Simulation summary

| formula | symmetry | case | theory | remark | result | lab value |
|---|---|---|---|---|---|---|
| monoclinic WCaSr2O6 | - | - | HSE06+D3 | - | cell volume per atom 13.4 A^3/atom | volume = 13.84 Å³/atom (293 K, diffraction) |
| KTaO3 | Pm-3m | - | r2SCAN+D3 | - | cell volume per atom 12.6 A^3/atom | volume = 12.69 Å³/atom (298 K, diffraction) |
| spinel Co3O4 | - | - | rVV10 | - | cell volume per atom 9.7 A^3/atom | volume = 9.43 Å³/atom (301 K, diffraction) |
| MoVO5 | P4/n, No. 85 | - | RPBE | - | spin contribution to the V magnetic moment 0.53 Bohr magnetons | ordered moment = 0.41 μB (for V, 2 K, neutron powder diffraction) |
| GaPd2 | Pnma, No. 62 | - | r2SCAN-L | - | cell length a 5.604 Å; unit-cell edge length b 4.082 Å; c-axis length 7.847 Å | a = 5.483, b = 4.056, c = 7.786 Å (295 K, diffraction, on the paper's own axes) |
| rutile IrO2 | - | - | HSE06 | - | magnetic moment per atom 0.32 μ_B/atom | - |
| CdK3B5O10 | P21/c, No. 14 | - | vdW-DF2 | - | cell length a 7.656 Å; unit-cell edge length b 19.392 Å; c-axis length 8.505 Å; β angle 119.64 deg | - |
| mullite-type Fe4Bi2O9 | - | - | B3LYP | - | calculated band gap 3.51 eV | optical gap = 2.13 eV (mullite-type, powder, direct transition, calcined above 873 K, diffuse reflectance) |
| InTlP2Se6 | P-1, No. 2 | - | r2SCANh | - | cell length a 6.516 Å; unit-cell edge length b 7.843 Å; c-axis length 12.260 Å; α 101.67 deg; β angle 93.59 deg; unit-cell parameter γ 111.60 deg | - |
| MgFe2O4 | Imma | - | r2SCAN+D3 | D3 may have made this false; in the model cell's axes, which needn't be the real crystal's | elastic stiffness constant C11 305 GPa; elastic stiffness constant C12 110 GPa; elastic stiffness constant C13 137 GPa; elastic stiffness constant C33 274 GPa; elastic stiffness constant C44 98.5 GPa; elastic stiffness constant C66 63.1 GPa | - |
| B2 CsBr | - | - | r2SCAN+D4 | - | modulus of elasticity in shear (isotropic) 9.81 GPa; Young's modulus of a randomly oriented polycrystal 24.5 GPa; isotropic Poisson's ratio 0.248; elastic stiffness constant C11 31.4 GPa; elastic stiffness constant C12 8.5 GPa; elastic stiffness constant C13 8.5 GPa | shear modulus = 8.8 GPa (cubic, polycrystal, 293 K), Young's modulus = 22.39 GPa (CsCl structure, polycrystal, 298 K, Voigt-Reuss-Hill average of single-crystal constants, from single-crystal elastic constants), Poisson's ratio = 0.26 (cubic, 293 K, polycrystalline average calculated from single-crystal elastic data), C11 = 31 GPa (single crystal, 293 K, ultrasonic), C12 = 8.27 GPa (CsCl type, single crystal, 286 K) |
| chalcopyrite CdSiAs2 | - | on the r2SCAN structure | B3LYP | - | calculated Eg (direct) 1.61 eV | band gap = 1.6 eV |
| Pb5Ge3O11 | P3, No. 143 | - | r2SCAN+D3 | - | modulus of elasticity in shear (isotropic) 24.1 GPa; Young's modulus of a randomly oriented polycrystal 60.1 GPa; isotropic Poisson's ratio 0.246; elastic stiffness constant C11 69.5 GPa; elastic stiffness constant C12 25.0 GPa; elastic stiffness constant C13 18.3 GPa | shear modulus = 23.82 GPa (trigonal, single crystal, 298 K, Hill average of single-crystal constants, adiabatic, ultrasonic pulse), Poisson's ratio = 0.249 (trigonal, single crystal, 298 K, Hill average of single-crystal constants, adiabatic, ultrasonic pulse), C11 = 67.8 GPa (298 K, ultrasonic pulse superposition), C12 = 25.7 GPa (298 K, ultrasonic), C13 = 18.9 GPa (298 K, ultrasonic) |
| KV4O10 | Cmcm | - | PBEsol | the same as without the splitting, since it is a metal in PBEsol | ω_max(Γ) with LO-TO splitting 1058 1/cm | - |
| chalcopyrite AgGaSe2 | I-42d | - | MS2 | - | ΔHf -0.40 eV atom⁻¹ | formation enthalpy = -239.4 kJ/mol, or -0.6203 eV/atom (298 K, EMF) |
| Mo10Ag6O33 | P-1, No. 2 | - | r2SCAN | - | cell volume per atom 13.3 A^3/atom | volume = 13.71 Å³/atom (diffraction) |
| double perovskite FeNaCs2Cl6 | Fm-3m, No. 225 | - | r2SCAN | without LO-TO splitting | highest optical phonon frequency at Γ 287 1/cm | highest zone-centre phonon = 299.7 cm⁻¹ (single crystal, 110 K, polarised Raman scattering) |
| GaPd | P213, No. 198 | - | PBEsol | - | cell length a 4.880 Å | a = 4.88 Å (FeSi type (B20)) |
| FeOCl | Pmmn, No. 59 | - | vdW-DF3-opt2 | - | spin contribution to the Fe magnetic moment 3.33 Bohr magnetons | - |
| spinel Cr2HgSe4 | - | - | HSE06+D3 | D3 may have made this false | Debye temp. 247 K | Debye temperature = 540 K (spinel, high temperature range) |
| zinc-blende GaSb | F-43m | - | r2SCAN+rVV10 | - | modulus of elasticity in shear (isotropic) 34.9 GPa; Young's modulus of a randomly oriented polycrystal 86.7 GPa; isotropic Poisson's ratio 0.242; elastic stiffness constant C11 88.6 GPa; elastic stiffness constant C12 39.6 GPa; elastic stiffness constant C13 39.6 GPa | shear modulus = 34.2 GPa (isotropic average of measured elastic constants), Young's modulus = 85 GPa (polycrystal, 298 K), Poisson's ratio = 0.248 (isotropic average of measured elastic constants), C11 = 88.4 GPa (cubic, single crystal), C12 = 40.33 GPa (single crystal, 293 K, ultrasonic) |
| millerite (NiS) | R3m, No. 160 | - | BLYP | - | ΔHf -0.30 eV atom⁻¹ | formation enthalpy = -82 kJ/mol (millerite, 298.15 K) |
| monoclinic CrCl3 | - | - | BLYP | it relaxed far from the starting structure | magnetic moment per atom 0.75 μ_B/atom | CrCl3 (rhombohedral low-temperature phase, R-3): saturation moment per atom = 0.75 μB (in a saturating field, 2 K, magnetization) |
| rock-salt SrTe | Fm-3m, No. 225 | - | vdW-DF3-opt2 | - | ΔHf -1.79 eV atom⁻¹ | - |